Computed values

AgCu4Yb (F-43m) by r2SCAN meta-GGA => volume per atom 14.7 A^3/atom
α-NaFeO2-type CeKS2 by r2SCAN+rVV10 => volume per atom 27.9 A^3/atom
AsCV3 (Cmcm) by r2SCAN meta-GGA => volume per atom 12.0 A^3/atom; vs measured: volume = 12.21 Å³/atom (diffraction)
Nd2HgO4 (C2/m) by r2SCAN meta-GGA => volume per atom 16.7 A^3/atom